Computed values

Sc2AlIn (space group Fm-3m, no. 225), in the Sc2ZnIn lattice; HISS; calculated band gap 0.00 eV
SrCu2Si2 (space group I4/mmm, no. 139); HSE12s; calculated band gap 0.00 eV
wolframite-type NiMoO4 (space group P2/c); optB88-vdW (remark: not the ground state); calculated band gap 0.49 eV [expt.: band gap 1.7 eV (polycrystal, 295 K, optical reflectance edge)]
KRb3Pd2O4 (space group Cm, no. 8); hybrid DFT (HSE06); calculated band gap 3.09 eV